DFT results

CoSbTe in P2_13 by r2SCAN+rVV10 -> magnetic moment per atom 0.00 μ_B/atom
Rb8Li8Mg7NiO16 in Cm by r2SCAN -> ρ_calc 3.67 g cm⁻³, E_compound − E_competing phases 28 meV atom⁻¹, atomisation energy per atom 4.03 eV atom⁻¹
YCr(BO3)2 in R-3, gap: HSE06, wavelength: 589, thickness: 500 by an independent-particle absorption spectrum (r2SCAN+U, shifted to HSE06's gap) -> calculated blueshift of the optical absorption onset from the electronic band gap 0.30 eV, refractive index n (λ = 589 nm) 1.86, birefringence at 589 nm 0.081
In6ReO12 in R-3 by r2SCAN -> maximum local moment m_max 0.43 Bohr magnetons, net magnetization 0.00 T, energy of the lowest non-ferromagnetic order relative to the ferromagnetic state -1 meV per magnetic atom
BaPd2SnSb in P2_1/m, (100) surface plane by r2SCAN -> WF 3.76 eV
Zr3Si2 in P4/mbm, isolated Fe solute atom by PBEsol -> ΔH_sol(Fe) 0.76 eV, iron solution energy E_sol at saturation 1.08 eV, ΔV_rel(Fe) -0.1 Å³
γ′-NbCo3, spin polarisation off by r2SCAN -> average volume per atom 11.7 Å³ per atom
alpha-germanium selenide by HSE06 -> calculated band gap 1.10 eV; vs observed: band gap = 1.0 eV (single crystal, optical absorption)